SevenNet-l3i5+D3(BJ) (machine-learned potential) run on 3R-WS2 [R3m], +2% (10-10) biaxial strain, out-of-plane dimension fixed (remark: without LO-TO splitting) finished: highest optical phonon frequency at Γ = 430 cm⁻¹; vs experiment: unstrained WS2 (P63/mmc): highest zone-centre phonon 438.3 cm⁻¹ (powder, 300 K, infrared reflectance)